compound & symmetry & case & observed & method & remark & atomic volume [Å³ per atom] \\
\hline
SrAg$_3$ & Pnma & - & - & r²SCAN & - & 23.5 \\
ordered SnSe$_{0.5}$Te$_{0.5}$ & Cm & -1% [100] uniaxial strain & - & rev-vdW-DF2 & - & 29.7 \\
YCoGa$_5$ & P4/mmm & - & - & MACE-MPA-0 (machine-learned potential) & - & 17.5 \\
orthorhombic BaSi2 & Pnma & - & volume = 29.03 Å³/atom (diffraction) & PBEsol & - & 28.0 \\
LuInSe$_2$ & R$\bar{3}$m & - & - & HSE06 & - & 27.8 \\
Ga$_2$AlP$_3$ & Cm & Cm configuration, 50% heteroatomic pairs & - & GFN1-xTB (tight binding) & - & 22.1 \\
TiHf$_2$NbO$_8$ & C222 & - & - & MACE-MPA-0 (machine-learned potential) & - & 13.5 \\
PtCu$_6$Pb & P$\bar{6}$m2 & - & - & r²SCAN & - & 13.6 \\
Nb3Co2Mo2 & R-3m & - & - & PET-OMat-S (machine-learned potential) & - & 15.5 \\
rhombohedral Bi$_2$Se$_3$ & - & +3% [1$\bar{1}$00] uniaxial strain & unstrained Bi2Se3 (R-3m): volume = 28.38 Å³/atom (diffraction) & PET-OMat-S+D3(BJ) (machine-learned potential) & - & 28.6 \\
SrCuO6I & P-31m & - & - & PBEsol & - & 14.2 \\
C$_6$H$_{18}$Cl$_4$P$_2$Si & P2$_1$/c & under an applied pressure of 0.5 GPa & C6H18Cl4P2Si (P21/c) at ambient pressure: volume = 11.17 Å³/atom (120 K, diffraction) & PET-OMAD-S+D3(BJ) (machine-learned potential) & - & 9.9 \\
Cs2RbMnO4 & Imm2 & spins parallel & - & PBEsol & - & 22.2 \\
PdTaF$_6$ & Fm$\bar{3}$m & - & - & SOGGA & - & 19.3 \\
NiCuAl$_2$ & P4/mmm & -1% (001) biaxial strain & - & r²SCAN & - & 12.2 \\
ZnTe & P6422 & - & ZnTe (F-43m): volume = 28.22 Å³/atom (diffraction) & bond-order (force field) & doubtful: it relaxed to a cell whose proportions differ from the given one's by over 8% & 24.6 \\
AsSe & F$\bar{4}$3m & under an applied pressure of 4.5 GPa & AsSe (P21/c) at ambient pressure: volume = 26.68 Å³/atom (diffraction) & r2SCAN+D3(BJ) & - & 26.9 \\
WTiS$_2$Se$_2$ & P$\bar{6}$m2 & +2.4% (0001) biaxial strain & - & LDA & - & 19.1 \\
ZrNbSe$_4$ & P2/m & - & - & rev-vdW-DF2 & - & 23.1 \\
Al$_3$GaGe$_4$Se$_4$ & C2/m & - & - & LDA & - & 23.4 \\
HfSe$_2$ & Pca2$_1$ & - & - & PBEsol & - & 22.2 \\
Au$_7$Co & Fm$\bar{3}$m & - & - & PBEsol & not the ground state & 16.4 \\
BaCaMg$_4$As$_4$ & Cmme & - & - & r2SCAN+D3(BJ) & - & 24.0 \\
PdNi2 & P-3m1 & +0.75% biaxial strain in the (0001) plane & - & PBEsol & - & 12.1 \\
cubic TiH$_2$ & - & -1% [110] uniaxial strain & unstrained TiH2 (Fm-3m): volume = 7.42 Å³/atom (diffraction) & PBEsol & - & 7.0 \\
In2Au2Sn3 & I4/mmm & +1.5% uniaxial strain along [010] & - & PET-OMat-S (machine-learned potential) & - & 24.7 \\
Ni$_3$AgIn$_4$ & P4/mmm & P4/mmm configuration, 50% heteroatomic pairs & - & PET-OMAD-S (machine-learned potential) & - & 16.0 \\
Hf2VIn & P4/mmm & +1% biaxial strain in the (001) plane & - & N12 & - & 19.3 \\
FePd2Ag & P4/mmm & - & - & LDA & - & 13.9 \\
ordered BeCl$_{1.5}$I$_{0.5}$ & Cm & - & - & HSE06+D3 & - & 28.1 \\
Y$_3$Rh$_2$Pt & P4/mmm & - & - & PET-OMAD-S (machine-learned potential) & - & 19.7 \\
Cr$_2$HfTaC$_2$N$_2$ & C2/m & - & - & HSE06 & - & 10.3 \\